Simulation summary

At the PBE0 level, trigonal BaSr2O3 (P-3m1, No. 164) shows an optical permittivity ε_opt of 3.48, a lowest optical phonon frequency at Γ of 66 cm-1 and a frequency of the highest optical mode at the Γ point (LO–TO splitting included) of 454 cm-1.
As measured, MgRh2O4 (Fd-3m) has a volume of 11.08 Å³/atom (diffraction). At the r2SCAN+U level, spinel MgRh2O4 (Fd-3m, No. 227) shows a volume per atom of 11 Å3/atom.
At the r2SCAN+U level, the (10-11) surface plane of trigonal Ni4Ta2O9 (P-3c1, No. 165) shows a surface energy σ of 1.3 J/m^2.
At the r2SCAN+rVV10 level, tetragonal LiHgVO4 (P-421m, No. 113) shows a phononic thermal conductivity κph parallel to the crystallographic a axis at 300 K from the BTE at the r2SCAN level of 3.63 W/mK, a lattice contribution to the thermal conductivity along b at 300 K (Boltzmann transport, r2SCAN meta-GGA) of 3.63 W/mK, a lattice thermal conductivity along [001] at 300 K obtained by solving the BTE with r2SCAN force constants of 1.04 W/mK, a thermal-conductivity-weighted median phonon mean free path at 300 K from r2SCAN BTE calculations of 12.6 nm, an isotopically pure average lattice thermal conductivity at 300 K (r2SCAN, BTE) of 2.78 W/mK and a four-phonon (4ph) share of scattering among the phonons responsible for heat transport at 300 K from the Peierls–Boltzmann equation in r2SCAN of 21.3 %.
At the DFT-r2SCAN level, the (11-20) surface plane of hexagonal Zr6PtBi2 (P-62m, No. 189) shows a surface energy σ of 1.4 J/m^2.
At the r2SCAN, from the elastic constants level, monoclinic Sr5Si2N6 (C2/c, No. 15) shows a vL (polycrystal) of 5.71 km s⁻¹, a polycrystalline transverse sound velocity of 3.06 km s⁻¹ and a Debye temperature (TD) derived from the elastic tensor of 394 K.
At the DFT-r2SCAN level, orthorhombic HfCoBe (Pnma, No. 62) shows a ΔEf of -0.3 eV atom⁻¹.
According to DFT-r2SCAN, rhombohedral ScInO3 (R-3, No. 148) has a modulus of rigidity (G) of 77 GPa and a Young's modulus E of 204 GPa.